According to r2SCAN, monoclinic AgCu$_{2}$In$_{5}$ [No. 8] (ε$_{biax}$ = -0.8% in the (001) plane) has a strain energy per atom of 0.796 meV/atom and a ⟨σ$_{∥}$⟩ (tension positive) of -0.639 GPa. According to PBEsol, tetragonal Hf$_{4}$VC$_{2}$N$_{3}$ [No. 107] has a lowest zone-center optical phonon frequency (negative if imaginary) of 83.87 cm-1. At the PBEsol level, tetragonal Ti$_{2}$CoAl$_{5}$ [No. 123] (P = 3 GPa) shows a ΔV/V of -2.278 %. According to PBEsol, orthorhombic ZrTe$_{3}$Se [No. 40] has a bulk modulus B$_{0}$ of 30 GPa. At the PBEsol level, tetragonal Hf$_{2}$ZrGe$_{2}$ [No. 127] shows a stiffness matrix element C33 of 206.7 GPa, a stiffness matrix element C44 of 104.7 GPa, a Poisson's ratio (Voigt–Reuss–Hill average) of 0.233, a polycrystalline longitudinal sound velocity of 4.945 km/s, a transverse acoustic velocity v$_{T}$ in polycrystalline form of 2.919 km/s and a Debye temperature (elastic) of 363.9 K. According to r²SCAN+D3(BJ), triclinic C$_{7}$H$_{5}$Br$_{2}$NO$_{2}$ [No. 2] ([001] axis strained uniaxially by -3%) has a calculated energy band gap of 2.91 eV. At the r²SCAN+D3(BJ) level, La2CCl2 [P-3m1] shows a mean atomic volume of 25.9 Å³/atom. According to PET-OMat-S (machine-learned potential), hexagonal LaNiBi [No. 194] has a stiffness matrix element C44 of 35.98 GPa, a Poisson's ratio (Voigt–Reuss–Hill average) of 0.346, a polycrystalline longitudinal sound velocity of 3.391 km/s, a transverse acoustic velocity v$_{T}$ in polycrystalline form of 1.645 km/s and a Debye temperature (elastic) of 187.9 K. According to sX-LDA, Ta3In2S6 [R32] has a density of states N(E) averaged over approximately E$_{F}$ ± 0.4 eV of 0.236 states/eV per atom. According to WC, monoclinic InAuAs$_{2}$ [No. 12] (ε$_{biax}$ = +1.6% in the (001) plane) has a density of states N(E) averaged over approximately E$_{F}$ ± 0.2 eV of 0.253 states/eV per atom and an average Fermi velocity of 8.700 10⁵ m/s. At the r2SCAN level, cubic In$_{6}$Ga$_{2}$N [No. 225] shows a density of 6.876 g/cm3, an average nearest-neighbor distance of 2.568 Å, a cell length a of 9.336 Å and an average distance from the In site to its first coordination shell of 2.359 Å. At the SOGGA level, monoclinic Cu$_{2}$Ge$_{2}$PBi$_{3}$ [No. 5] shows a calculated energy band gap of 0.00 eV. According to r2SCAN, CoIn2 [Fddd] (at 7.5 GPa) has a mean atomic volume of 16.9 Å³/atom. In the lab, CoIn2 (Fddd) at ambient pressure shows a volume of 18.46 Å³/atom (diffraction). According to AM05, In2F3 [C2/m] has a calculated minimum direct band gap of 1.885 eV. At the r2SCAN level, cubic TiMnCo$_{4}$ [No. 216] (remark: doubtful) shows a ΔH$_{f}$ of -0.24 eV per atom. At the PBEsol level, cubic lithium gallium nitride (Li$_{3}$GaN$_{2}$) [No. 206] (ε$_{biax}$ = -3% in the (110) plane) (remark: without LO-TO splitting) shows a top zone-centre optical mode of 787 cm-1.